| crystal | space group | case | theory | result | experiment |
|---|---|---|---|---|---|
| CuAl2-type AgIn2 | - | P = 4 GPa | PBEsol | a 6.684 Å; unit-cell edge length c 5.554 Å; D_calc 9.034 g cm⁻³; mean nearest-neighbour distance 2.849 Å; smallest first-neighbour distance of indium 2.885 Å; maximum first-shell bond length around indium 3.577 Å | AgIn2 (CuAl2 type, I4/mcm) at ambient pressure: a = 6.883, c = 5.615 Å |
| Pb | Fm-3m | at 1 GPa | PBEsol | a 4.902 Å; D_calc 11.68 g cm⁻³; mean nearest-neighbour distance 3.466 Å; smallest first-neighbour distance of lead 3.466 Å; maximum first-shell bond length around lead 3.466 Å; (V − V_0)/V_0 -1.981 % | Pb (Fm-3m) at ambient pressure: density 11340 kg/m³ (sheet); Pb (fcc, Fm-3m) at ambient pressure: a = 4.939 Å (293 K) |
| Ag | Fm-3m | P = 3 GPa | PBEsol | a 4.023 Å; D_calc 11.01 g cm⁻³; mean nearest-neighbour distance 2.845 Å; smallest first-neighbour distance of silver 2.845 Å; maximum first-shell bond length around silver 2.845 Å; (V − V_0)/V_0 -2.329 % | Ag (Fm-3m) at ambient pressure: density 10.5 g/cm³ (bulk); Ag (fcc, Fm-3m) at ambient pressure: a = 4.086 Å |
| B1 MgSe | - | - | PBEsol | a 5.450 Å; D_calc 4.239 g cm⁻³; mean nearest-neighbour distance 2.725 Å; smallest first-neighbour distance of selenium 2.725 Å; maximum first-shell bond length around selenium 2.725 Å | a = 5.45 Å (rock-salt, 298 K), density 4.2 g/cm³ (rock salt) |
| LaHg | R-3m | - | r2SCAN | a 5.516 Å; unit-cell edge length c 6.747 Å; D_calc 9.513 g cm⁻³; mean nearest-neighbour distance 3.373 Å; average distance from Hg to its 8 nearest neighbors 3.376 Å | - |
| Pt2Si | I4/mmm | biaxial ε_∥ = -1.5%, (001) plane | PBEsol | a 3.870 Å; unit-cell edge length c 6.053 Å; D_calc 15.33 g cm⁻³; mean nearest-neighbour distance 2.456 Å; smallest first-neighbour distance of platinum 2.456 Å; maximum first-shell bond length around platinum 3.026 Å | unstrained Pt2Si (tetragonal, I4/mmm): a = 3.93, c = 5.91 Å; unstrained Pt2Si (α, ZrH2 type, I4/mmm): density 15.196 g/cm³ (at 34 at.% Si, X-ray density) |
| TlCl | Fm-3m | - | r2SCAN | a 6.429 Å; D_calc 5.996 g cm⁻³; mean nearest-neighbour distance 3.214 Å | density 6.37 g/cm³ (NaCl structure); TlCl (Fm-3m): a = 6.3 Å (film) |
| AlN | Fm-3m | - | PBEsol | a 4.049 Å; D_calc 4.101 g cm⁻³; mean nearest-neighbour distance 2.025 Å; average distance from Al to its 6 nearest neighbors 2.025 Å | a = 4.045 Å (rock-salt (B1), X-ray powder diffraction); AlN (point group 6mm, P63mc): density 3.26 g/cm³ |
| GaAlPSb | Pmm2 | -2.4% uniaxial strain along [010] | PBEsol | a 4.093 Å; b-axis length 3.995 Å; unit-cell edge length c 5.865 Å; D_calc 4.319 g cm⁻³; mean nearest-neighbour distance 2.447 Å; smallest first-neighbour distance of antimony 2.581 Å | - |
| BaMg2Sb2 | P-3m1 | +1.6% biaxial strain in the (0001) plane | PBEsol | a 4.838 Å; unit-cell edge length c 7.971 Å; D_calc 4.414 g cm⁻³; mean nearest-neighbour distance 3.014 Å; smallest first-neighbour distance of antimony 2.894 Å; maximum first-shell bond length around antimony 2.926 Å | unstrained BaMg2Sb2 (Al2CaSi2 type, P-3m1): density 4.47 g/cm³ (X-ray density); unstrained BaMg2Sb2 (P-3m1): a = 4.768, c = 8.129 Å (polycrystal, powder X-ray diffraction) |
| tetragonal SrC2 | I4/mmm | - | r2SCAN | a 4.104 Å; unit-cell edge length c 6.812 Å; D_calc 3.231 g cm⁻³; mean nearest-neighbour distance 1.763 Å; smallest first-neighbour distance of strontium 2.779 Å; maximum first-shell bond length around strontium 2.969 Å | a = 4.12, c = 6.69 Å (C11), density 3.19 g/cm³ (pycnometry) |
| antifluorite Li2Te | Fm-3m | P = 4.5 GPa | PBEsol | a 6.183 Å; D_calc 3.976 g cm⁻³; mean nearest-neighbour distance 2.677 Å; smallest first-neighbour distance of tellurium 2.677 Å; maximum first-shell bond length around tellurium 2.677 Å; (V − V_0)/V_0 -12.05 % | Li2Te (fluorite, Fm-3m) at ambient pressure: a = 6.5 Å (X-ray diffraction), density 3.39 g/cm³ (X-ray) |